Calculated properties

SCAN0 predicts that trigonal MgCd3S3Se [P3m1, no. 156] ((0001) in-plane biaxial strain of -1.2%) has a calculated lowest direct band-gap energy E_dir of 2.854 eV. v2-sregTM predicts that rhombohedral ZnSnPAs [R3m, no. 160] has a calculated lowest direct band-gap energy E_dir of 0.191 eV. LDA gives BaHfAs2O8 [C2/m] (at 4 GPa) a calculated lowest direct band-gap energy E_dir of 4.026 eV. r²SCAN gives trigonal silver aluminate [P3m1, no. 156] a calculated lowest direct band-gap energy E_dir of 2.338 eV. HSE12s+SOC gives orthorhombic zinc orthotitanate [Imma, no. 74] a calculated lowest direct band-gap energy E_dir of 3.789 eV. As measured, Zn2TiO4 (cubic inverse spinel, Fd-3m) has an optical gap of 3.56 eV (direct Tauc plot, phase assigned within multiphase powder, diffuse reflectance Tauc plot). PBEsol0 predicts that monoclinic zinc pyroarsenate [C2/m, no. 12] (external pressure of 15 GPa) has a calculated lowest direct band-gap energy E_dir of 6.072 eV. HSE06 gives rhombohedral Sc4In3N7 [R3m, no. 160] (uniaxial strain ∥ [0001]: -1.5%) a calculated lowest direct band-gap energy E_dir of 2.545 eV. HISS gives orthorhombic zinc gallate [Cmcm, no. 63] a calculated lowest direct band-gap energy E_dir of 5.298 eV and an orientationally averaged effective hole mass (harmonic average) of 1.181 m0. HSE06 predicts that orthorhombic MgZnO2 [Cmmm, no. 65] ((001) in-plane biaxial strain of +0.75%) has a calculated lowest direct band-gap energy E_dir of 3.795 eV. Measurements on MgZnO2 (alloy, P63mc) find a band gap of 4.5 eV (film). DSH gives trigonal KCu3S2 [P-3m1, no. 164] a calculated lowest direct band-gap energy E_dir of 3.697 eV. Experiment gives KCu3S2 (C2/m) a band gap of 1.46 eV (powder, UV-vis absorption). DD-RSH-CAM predicts that zincblende zinc sulfide [F-43m, no. 216] ((110) in-plane biaxial strain of -0.8%) has a calculated lowest direct band-gap energy E_dir of 4.056 eV. When unstrained ZnS (zincblende, F-43m) is measured, the band gap is 3.66 eV (300 K). GW (G0W0 from HSE06) predicts that rhombohedral silver aluminum sulfide [R-3m, no. 166] has a calculated lowest direct band-gap energy E_dir of 3.788 eV. Experimentally, AgAlS2 (I-42d) has a band gap of 3.13 eV (single crystal, room-temperature gap). PBE0 predicts that tetragonal W2SO5 [P4mm, no. 99] (+1.5% equibiaxial strain in (110), other strain components zero) has a calculated lowest direct band-gap energy E_dir of 2.583 eV. PBE0 predicts that rhombohedral Sr3VPO8 [R3m, no. 160] (external pressure of 2.5 GPa) has a calculated lowest direct band-gap energy E_dir of 6.540 eV. HSE06+D3 predicts that monoclinic Mg2BrI3 [Pm, no. 6] (uniaxial strain ∥ [010]: -3%) has a calculated lowest direct band-gap energy E_dir of 4.479 eV, an energy relative to the unstrained structure of 4.679 meV per atom and a tension-positive uniaxial stress of -1.499 GPa. HSE06 predicts that Mg2SbN3 [Cmc21] (on the lattice of Mg2AsN3) has a calculated lowest direct band-gap energy E_dir of 3.179 eV.